Simulation summary

At the r²SCAN level, rhombohedral Li$_4$CaMgSi$_2$ (space group R3m, No. 160) shows a N(E) within ~0.2 eV of E$_F$ of 0.095 states/eV per atom.
At the PBE+U level, cubic Eu$_6$Ag$_6$As$_{17}$ (space group I-43m, No. 217) shows a volume of 24.6 Å³/atom.
At the GGA-PBEsol level, Mg6As3Bi (space group R-3m) (+1.5% biaxial strain in the (0001) plane) shows a cell parameter a of 9.289 Å, a lattice constant c of 10.05 Å, a mass per unit volume of 3.843 g/cm³, a mean nearest-neighbour distance of 2.691 Å, a shortest Bi–X distance (X in the first shell) of 2.967 Å and a longest Bi–neighbour distance in the first coordination sphere of 2.967 Å.
According to GGA-PBEsol, WMoS3Se (space group P3m1) (+3% biaxial strain in the (0001) plane, other dimensions held) has a theoretical band-gap energy of 0.50 eV.
At the LAK level, rhombohedral CoAg$_2$Al$_2$ (space group R-3m, No. 166) (no spin) (remark: doubtful: it includes the strain energy of another functional's geometry) shows a relative energy (reference: run with ferromagnetic initial moments) of 224.8 meV per Co atom.
According to revTPSS, gamma-Ge3N4 (space group Fd-3m) has a theoretical band-gap energy of 1.91 eV.
Experiment gives LaAs (Fm-3m) at ambient pressure a volume of 28.72 Å³/atom (diffraction). At the PET-OMat-S (machine-learned potential) level, rock-salt LaAs (space group Fm-3m) (at 3 GPa) shows a volume of 28.5 Å³/atom.
At the GGA-PBE level, monoclinic Ru$_2$GeSi (space group P2$_1$, No. 4) (+1.5% uniaxial strain along [010], other dimensions held) (remark: without LO-TO splitting) shows a highest optical phonon frequency at Γ of 405 1/cm.
According to PET-MAD-S 1.6 (machine-learned potential), cubic CoAl (cobalt monoaluminide) (space group P2$_1$3, No. 198) has a volume of 11.8 Å³/atom.
At the DFT-LDA level, monoclinic InCu$_3$O$_2$ (space group P2, No. 3) (+2.4% biaxial strain in the (001) plane) shows a volume of 14.6 Å³/atom.
According to vdW-DF2, TaWMo2S8 (space group P3m1) has a theoretical band-gap energy of 0.00 eV.
At the GGA-PBE level, Co2ZnO3 (space group C2/m) (spins ferromagnetic) shows a volume of 9.8 Å³/atom.